compound, space group, system, lab value, functional, remark, result
SnSi2CGe2, P1, -, -, RPBE, -, electronic density of states near the Fermi level (within about 0.4 eV) 0.159 states/eV per atom
ordered Ta0.5Nb0.5N, P-6m2, "(11-20) surface plane, thickness t = 4.4 Å", -, GGA-PBE, -, surface energy γ 3.00 J/m^2
Ta2O5, Cmmm, "N substituting for O (site 3 of 3), 5% N", -, DFT-LDA, doubtful, largest atomic spin magnetic moment 0.235 μB
La12AlGaAs2, I4/mmm, -, -, GGA-PBE, -, ΔEf -0.39 eV per atom
VPt2Si3, Pmc21, "neutral Pt vacancy (next to 2 Pt, 5 Si and 3 V), 24-atom cell, from the pure elements", -, GGA-PBE, doubtful: it includes the strain energy of another functional's geometry, ΔEf 2.38 eV
BiLaOSe2, P4/nmm, "(100) surface plane, thickness t = 4.1 Å", -, GGA-PBEsol, -, valence band maximum below the vacuum level 5.37 eV
Janus SnSSe, P3m1, "As_{Se}, As doping level: 16.7%", "SnSSe (alloy, P-3m1): band gap 1.59 eV (nanostructure, diffuse reflectance)", r²SCAN+rVV10, "doubtful: the moment doesn't fit the electron count, so bands are partly filled on this k-mesh", calculated largest energy gap near the Fermi level 0.374 eV; calculated E_gap (HOMO-LUMO) 0.000 eV
HfPtSe4, P-3m1, "La substituting for Pt, 1 in 4", -, rev-vdW-DF2, doubtful, electronic density of states near the Fermi level (within about 0.4 eV) 0.244 states/eV per atom